Simulation summary

Q: What does r2SCAN meta-GGA give for Lu2Rh3Ge (R-3m)?
A: The phonon-induced electrical resistivity parallel to the basal plane at 300 K is 50.55 μΩ·cm, the c-axis resistivity due to electron-phonon scattering at 300 K is 16.54 μΩ·cm, the electron-phonon mass enhancement parameter λ is 0.542 and the mean free path l_e of conduction electrons at 300 K is 5.204 nm.

Q: What does DFT-LDA give for InGa3P2Sb2 (P-4m2)?
A: The cell volume per atom is 24.8 Å^3/atom.

Q: What does vdW-DF2 give for ZrTiGe (P-62m)?
A: The formation energy from the elements is -0.56 eV atom⁻¹.

Task: estimate the HSE06 hybrid DFT result for MnIn (P6/mmm).
Answer: net magnetic moment μ 2.00 μB/atom

Task: estimate the r2SCAN meta-GGA result for CoV (Pm-3m).
Answer: density of states within about 0.4 eV of the Fermi energy 0.675 states/eV per atom, spin polarization near E_F 71.07 % and max. atomic spin moment m_s 1.549 Bohr magnetons

Task: estimate the HSE06 hybrid DFT result for Ti4Cu3Hg (I4/mmm).
Answer: formation energy from the elements 0.07 eV atom⁻¹

Task: estimate the DFT (PBEsol) result for MgSc2ZrO (P4/mmm) (remark: without LO-TO splitting).
Answer: highest phonon wavenumber at q = 0 (without LO–TO splitting) 469 1/cm

Q: What does r2SCAN meta-GGA give for Zr3NbO8 (P-43m)?
A: The cell volume per atom is 11.1 Å^3/atom.

Q: What does HSE06 hybrid DFT give for HfNb2Si2C5 (P3m1)?
A: The lowest ω_opt(Γ) (< 0 if imaginary) is 45.33 1/cm.

Q: What does PET-OMat-S (machine-learned potential) give for BaCa3Pd (I4mm)?
A: The cell volume per atom is 40.1 Å^3/atom.

Q: What does MACE-MPA-0 (machine-learned potential) give for 3C-silicon carbide (+1% biaxial strain in the (111) plane, other dimensions held)?
A: The total energy per atom referenced to zero strain is 3.810 meV/atom and the average of the two in-plane principal stresses (tension taken as positive) is 5.683 GPa.

Task: estimate the AM05 result for PtPb3SeTe3 (R3m) (remark: doubtful: it includes the strain energy of another functional's geometry).
Answer: formation energy from the elements -0.29 eV atom⁻¹

Task: estimate the EAM (force field) result for Ni7Ag (Fm-3m) (on the lattice of Pd7Ag).
Answer: lowest ω_opt(Γ) (< 0 if imaginary) 40.13 1/cm

Q: What does TASK give for VMoSSe3 (P3m1)?
A: The max. atomic spin moment m_s is 1.331 Bohr magnetons.

In experiments on BeO (wurtzite, P63mc), the band gap is 10.6 eV.
Task: estimate the HSE06 hybrid DFT result for BeO (beryllium oxide) (I4/m).
Answer: computed VBM–CBM gap 8.36 eV

Q: What does DFT (PBEsol) give for HfCoNiGa (Imm2)?
A: The lattice constant a is 4.227 Å, the unit-cell parameter b is 4.228 Å, the c is 5.969 Å, the theoretical density is 11.39 g/cm³, the mean nearest-neighbour distance is 2.587 Å and the average distance from Hf to its 8 nearest neighbors is 2.587 Å.

Task: estimate the DFT (PBEsol) result for PtPbBiO6 (P312) (+1.2% biaxial strain in the (0001) plane).
Answer: computed VBM–CBM gap 0.00 eV

Task: estimate the M06-SX result for Cd3Zn2Se2Te3 (R3m).
Answer: computed minimum direct band gap 1.243 eV

Q: What does GFN1-xTB (tight binding) give for δ′-dititanium nitride (+1% biaxial strain in the (001) plane) (remark: without LO-TO splitting)?
A: The highest phonon wavenumber at q = 0 (without LO–TO splitting) is 328 1/cm.

Q: What does HSEsol give for SrPd2In (P63/mmc) (+0.5% uniaxial strain along [11-20])?
A: The density of states within about 0.2 eV of the Fermi energy is 0.368 states/eV per atom, the total energy per atom referenced to zero strain is 0.245 meV/atom and the applied uniaxial stress (σ > 0 for tension) is 0.679 GPa.

Q: What does r2SCAN meta-GGA give for Cu3Ge (copper germanide) (I4/mmm)?
A: The electrical resistivity at 300 K is 7.4 μΩ·cm.

Task: estimate the DFT-LDA result for Ag2CdSiSSe3 (Cm).
Answer: incompressibility 64 GPa

Q: What does TPSS give for SrScAg2 (P4/mmm) (remark: doubtful: the average over energy may be far from the value at the Fermi level itself, and can even change the other way)?
A: The density of states within about 0.2 eV of the Fermi energy is 0.831 states/eV per atom.

Task: estimate the r2SCAN meta-GGA result for NiAg2In (I4/mmm) (on the lattice of AuAg2In).
Answer: density of states within about 0.2 eV of the Fermi energy 0.501 states/eV per atom and max. atomic spin moment m_s 0.000 Bohr magnetons